First-principles data

LDA gives ordered Al<sub>0.5</sub>Ga<sub>0.5</sub>P (P-4m2, No. 115) (under uniaxial strain of -2.25% in the [110] direction, other dimensions fixed) a lowest q = 0 optical phonon frequency ν<sub>opt</sub> (minus sign if imaginary) of 111.1 cm-1.
SevenNet-0 (machine-learned potential) gives potassium lanthanum fluoride (KLaF<sub>4</sub>) (P-6m2, No. 187) a formation energy per atom of -3.5 eV atom⁻¹.
SevenNet-0 (machine-learned potential) gives AuInO<sub>3</sub> (C2/c, No. 15) an incompressibility of 68 GPa.
When unstrained Ni (fcc, Fm-3m) is measured, the saturation moment per atom is 0.6 μB. PBE predicts that hcp Ni (P63/mmc) (-0.8% biaxial strain in the (11-20) plane) has a magnetic moment per atom of 0.6 Bohr magnetons per atom.
LDA predicts that Ta2I (C2/m) has an average DOS within approximately ±0.2 eV of the Fermi level of 0.922 states/eV per atom and a ⟨v<sub>F</sub>⟩ of 3.538 10⁵ m/s.
PET-OMat-S (machine-learned potential) gives PdNiGeSi (Pm, No. 6) a Hill shear modulus of 53.16 GPa, an isotropic Young's modulus in the Voigt–Reuss–Hill (VRH) scheme of 141.3 GPa, a ν<sub>H</sub> of 0.329, a polycrystalline longitudinal sound velocity of 5.202 km/s, a speed of sound (shear waves, polycrystal) of 2.626 km/s and a Debye temperature Θ<sub>D</sub> from the average sound velocity of 361.0 K.
PBE gives YGaP<sub>2</sub> (P3m1, No. 156) a formation energy per atom of -0.6 eV atom⁻¹.
PBEsol predicts that In4Ga2Sb3As3 (Cm) has a theoretical density of 5.600 g/cm³, a nearest-neighbor distance averaged over all atoms of 2.625 Å, a lattice constant a of 19.02 Å, a lattice constant b of 4.374 Å, a c lattice constant of 8.708 Å and a conventional-cell β of 103.2 °.
In experiments on unstrained NaAuF4 (KBrF4 type, I4/mcm), a = 5.64, c = 10.49 Å (X-ray powder diffraction) and the density is 5.88 g/cm³ (powder, X-ray density). PBE gives sodium tetrafluoroaurate (NaAuF<sub>4</sub>) (I4/mcm, No. 140) (+1% biaxial strain parallel to (110)) a lattice constant a of 5.821 Å, a c lattice constant of 10.80 Å, a theoretical density of 5.372 g/cm³, a nearest-neighbor distance averaged over all atoms of 2.058 Å, a d<sub>min</sub>(Na–first shell) of 2.523 Å and a longest Na bond length in the first coordination shell of 2.539 Å.
PET-OMat-S (machine-learned potential) gives LuAlN2 (I41/amd) a lowest q = 0 optical phonon frequency ν<sub>opt</sub> (minus sign if imaginary) of -239.8 cm-1.
Measurements on unstrained TaO2F (perovskite-type with empty A site, Pm-3m) find a band gap of 4.1 eV (powder, diffuse reflectance). PBE predicts that tantalum dioxyfluoride (TaO<sub>2</sub>F) (P4<sub>2</sub>/mmc, No. 131) (-0.8% biaxial strain parallel to (100)) has a calculated smallest valence-to-conduction band gap at the same k-point of 2.625 eV.
PBE gives Nb<sub>9</sub>Fe<sub>2</sub>Ni<sub>2</sub>Si (I4/mcm, No. 140) a formation energy per atom of -0.2 eV atom⁻¹.
PBE predicts that InSn (Cmme, No. 67) (at p = 0.5 GPa) has a longest In bond length in the first coordination shell of 3.502 Å and a volume change of -1.258 %.
r2SCAN predicts that Na4FeO3 (Cc) (+2% uniaxial strain along [001], other dimensions held) (remark: doubtful) has a harmonic average of the effective mass of holes over crystal directions of 2.801 mₑ.
HSE06@PBE predicts that Al3B5N8 (Pmm2) has a calculated smallest valence-to-conduction band gap at the same k-point of 4.302 eV.
PBE predicts that a two-dimensional (2D) nanosheet of TiVO<sub>4</sub> (uniaxially strained in-plane by +1.5%, normal to a shortest lattice vector, remaining dimensions unchanged) has a magnetic moment per atom of 0.2 Bohr magnetons per atom.